First-principles data

trigonal CoPtPd<sub>2</sub>Si<sub>5</sub> in P3m1, no. 156 was studied in OFR2 (remark: doubtful: it includes the strain energy of another functional's geometry), where its E<sub>f</sub> equals -0.3 eV atom⁻¹.
In the lab, SnO (P4/nmm) shows a band gap of 0.7 eV (indirect, optical absorption). alpha-SnO in P4/nmm was studied in LDA+SOC, where its computed band gap equals 0.0 eV.
Experiment gives NaUO3 (Pnma) a volume of 14.11 Å³/atom (diffraction). Within SevenNet-l3i5 (machine-learned potential), cubic NaUO<sub>3</sub> (sodium uranate(V)) in Pm-3m, no. 221 is found to have a mean atomic volume of 16 Å3/atom.
Within HSEsol, monoclinic Mg<sub>4</sub>Zn<sub>3</sub>CdTe<sub>8</sub> in C2, no. 5 is found to have a computed band gap of 2.5 eV.
In the lab, FeNi (P4/mmm) shows a volume of 11.49 Å³/atom (diffraction). FeNi in Pm-3m was studied in vdW-DF-cx, where its mean atomic volume equals 11 Å3/atom.
Within r²SCAN, cubic LiMgPdSn in F-43m, no. 216 is found to have a density of states within about 0.4 eV of the Fermi energy of 0.287 states/eV per atom.
Within r²SCAN, rhombohedral GaAl<sub>2</sub>B<sub>2</sub>Sb<sub>5</sub> in R3m, no. 160 (external pressure of 4 GPa) is found to have a volume strain ε<sub>V</sub> of -5.306 %.
Within DFT-LDA, triclinic BaAu<sub>2</sub>SiS<sub>3</sub>Se in P1, no. 1 (ordering with P1 symmetry, 40% of pairs unlike) is found to have a computed band gap of 1.0 eV.
Within SevenNet-l3i5 (machine-learned potential), tetragonal Ni<sub>5</sub>CdP in P4/mmm, no. 123 is found to have an elastic constant C<sub>44</sub> of 48.53 GPa, a Poisson's ratio from the Hill-averaged bulk and shear moduli of 0.359, a longitudinal wave velocity of the polycrystalline aggregate of 5.272 km s⁻¹, a polycrystalline shear wave velocity of 2.469 km s⁻¹ and a Θ<sub>D</sub> (elastic) of 356.6 K.
Within r²SCAN, Ge5SiC4 in Imm2 (at 3 GPa) is found to have a computed band gap of 0.0 eV.
Within DFT-LDA, tetragonal AuGaSe<sub>2</sub> in P-4m2, no. 115 (in the AgGaSe<sub>2</sub> lattice) is found to have a computed band gap of 0.0 eV.
trigonal Zr<sub>6</sub>N in P-31m, no. 162 was studied in SevenNet-0 (machine-learned potential), where its polycrystalline shear modulus in the Voigt-Reuss-Hill approximation equals 14.26 GPa, its VRH-averaged elastic modulus E equals 40.51 GPa, its elastic constant C<sub>11</sub> equals 92.94 GPa, its elastic constant C<sub>12</sub> equals 74.64 GPa, its elastic constant C<sub>13</sub> equals 74.18 GPa and its elastic constant C<sub>33</sub> equals 142.5 GPa.
Within HSE, tetragonal CoSn<sub>2</sub> (cobalt distannide) in I4/mcm, no. 140 (remark: doubtful: it includes the strain energy of another functional's geometry) is found to have an E<sub>f</sub> of 0.1 eV atom⁻¹.
Within r²SCAN, tetragonal Sc<sub>5</sub>Pt<sub>4</sub>Li in P4/mmm, no. 123 (under biaxial strain of -1.6% in the (001) plane) is found to have a density of states within about 0.2 eV of the Fermi energy of 0.701 states/eV per atom and a ⟨σ<sub>∥</sub>⟩ (tension positive) of -2.567 GPa.
cubic Rb<sub>3</sub>CoH<sub>6</sub> in Fm-3m, no. 225 was studied in B1WC, where its mean atomic volume equals 15 Å3/atom.
YTiAu6 in P1 was studied in r²SCAN, where its density of states within about 0.4 eV of the Fermi energy equals 0.475 states/eV per atom.
Within DFT-LDA, tetragonal Pu<sub>2</sub>Pt<sub>2</sub>Ge in P4/mbm, no. 127 (remark: not the ground state) is found to have a mean atomic volume of 20 Å3/atom.
Within GGA-PBEsol, LaZn3Al in I4mm (+0.8% uniaxial strain along [110]) is found to have a density of states within about 0.2 eV of the Fermi energy of 0.441 states/eV per atom, an E(ε) − E(0) of 0.322 meV/atom and a uniaxial stress (tension positive) of 0.753 GPa.
Within r²SCAN, orthorhombic HfZr<sub>2</sub>Ru<sub>4</sub>Ge<sub>2</sub>Si<sub>2</sub> in Immm, no. 71 is found to have an E<sub>f</sub> of -0.8 eV atom⁻¹.
Within GGA-PBEsol, tetragonal Mo<sub>2</sub>Ag<sub>2</sub>CuAl<sub>3</sub> in P4mm, no. 99 is found to have a density of states within about 0.2 eV of the Fermi energy of 0.517 states/eV per atom, a polycrystalline shear modulus in the Voigt-Reuss-Hill approximation of 60.97 GPa, a VRH-averaged elastic modulus E of 161.7 GPa, an elastic constant C<sub>11</sub> of 205.3 GPa, an elastic constant C<sub>12</sub> of 162.2 GPa and an elastic constant C<sub>13</sub> of 109.0 GPa.
orthorhombic Al<sub>4</sub>B<sub>3</sub>Sb<sub>7</sub> in Imm2, no. 44 was studied in GGA-PBEsol (remark: without LO-TO splitting), where its highest-frequency Γ mode without LO–TO splitting equals 541 1/cm.
Within r²SCAN, LaZr7Si8 in Cm is found to have a mean atomic volume of 19 Å3/atom.
Within r²SCAN, monoclinic W<sub>2</sub>Mo<sub>2</sub>NbCrC<sub>6</sub> in Cm, no. 8 (under biaxial strain of -2.4% in the (001) plane) (remark: doubtful) is found to have an E(ε) − E(0) of 29.21 meV/atom.
Experiment gives BeO (P63mc) a shear modulus of 161.8 GPa (polycrystal, 298 K) and a Young's modulus of 345 GPa. BeO in Fm-3m was studied in GGA-PBEsol, where its harmonic mean of the directional hole effective masses equals 0.960 m_0, its polycrystalline shear modulus in the Voigt-Reuss-Hill approximation equals 165.5 GPa, its VRH-averaged elastic modulus E equals 407.8 GPa, its elastic constant C<sub>11</sub> equals 338.5 GPa and its elastic constant C<sub>12</sub> equals 211.4 GPa.